DFT results

According to DFT-r2SCAN, cubic SrLaZnSbO6 (F-43m) (remark: doubtful) has a hole mass (harmonic mean over directions) of 0.676 m_e.

According to DFT-PBEsol, monoclinic ordered YGa0.5Al0.5N2 (Cm) has a lattice constant a of 12.44 Å, a lattice constant b of 3.488 Å, a lattice constant c of 6.049 Å, a density of 4.784 g/cm³, a mean distance to the nearest neighbour of 1.988 Å and a β of the conventional cell of 119.1 °.

At the DFT-HSE06 level, TiGe (F-43m) shows a calculated smallest direct gap of 0.751 eV.

At the GFN1-xTB (tight binding) level, hexagonal WS2 shows a calculated smallest direct gap of 2.151 eV. As measured, it has a smallest direct gap of 2.0 eV (300 K, A exciton transition energy, exciton binding not added).

At the PET-MAD-S 1.6 (machine-learned potential) level, ScGa2AlN4 (P-42m) shows a shear modulus (Hill average) of 85.50 GPa, a Young's modulus (Hill average) of 221.3 GPa, an elastic constant C11 of 250.1 GPa, an elastic constant C12 of 147.5 GPa, an elastic constant C13 of 144.0 GPa and an elastic constant C33 of 241.9 GPa.

According to DFT-PBEsol, tetragonal strontium hafnium tantalum oxide Sr2HfTaO6 (P4/mmm) has a bulk modulus of 184 GPa.

At the DFT-PBEsol level, rock-salt TiC (Fm-3m) (-1% uniaxial strain along [001]) shows a density of 5.041 g/cm³, a mean distance to the nearest neighbour of 2.127 Å, a shortest distance from Ti to its first shell of neighbours of 2.127 Å, a longest distance from Ti to its first shell of neighbours of 2.153 Å and a mean transverse strain of 0.188 %. Measurements on unstrained TiC (NaCl type, Fm-3m) find a density of 4.938 g/cm³ (X-ray density).

At the DFT-PBEsol level, rhombohedral bismuth cobalt oxide BiCoO3 (R3c) (ε_biax = +2% in the (0001) plane, all other strains zero) (remark: doubtful: the average over energy may be far from the value at the Fermi level itself, and can even change the other way) shows a density of states within about 0.2 eV of the Fermi level of 0.352 states/eV per atom.

At the DFT-PBE level, tetragonal zirconium silicide ZrSi3 (I4/mmm) (in the unit cell of ZrGa3) shows a mean distance to the nearest neighbour of 2.770 Å and a mean distance from the Si site to its 12 nearest neighbours of 2.935 Å.

According to DFT-PBE, LaLuAl2O6 (P4/mmm) (remark: doubtful) has a hole mass (harmonic mean over directions) of 0.881 m_e.

According to SevenNet-0 (machine-learned potential), hcp Ni (remark: without LO-TO splitting) has a highest zone-center phonon of 324 cm⁻¹.

At the HSEsol level, TiSnS4 (P-3m1) shows a calculated smallest direct gap of 1.286 eV.

According to DFT-PBE, ZrTaAl2 (P3m1) has a density of states within about 0.4 eV of the Fermi level of 0.795 states/eV per atom.

According to DFT-r2SCAN, trigonal ordered HfW0.5Mo1.5N3 (P3m1) (+0.8% uniaxial strain parallel to [0001]) has a calculated band gap of 0.0 eV.

According to DFT-PBEsol, bct Sn (I4/mmm) has a density of 7.521 g/cm³, a mean distance to the nearest neighbour of 3.269 Å, a lattice constant a of 3.511 Å and a mean distance from the Sn site to its 12 nearest neighbours of 3.350 Å. Experimentally, it has a = 3.182, c = 5.831 Å (diffraction). Experimentally, Sn (A5, I41/amd) has a density of 7.3 g/cm³ (298 K).

According to optB88-vdW, monoclinic SbGa3P3As (Cm) has a formation energy of -0.1 eV per atom.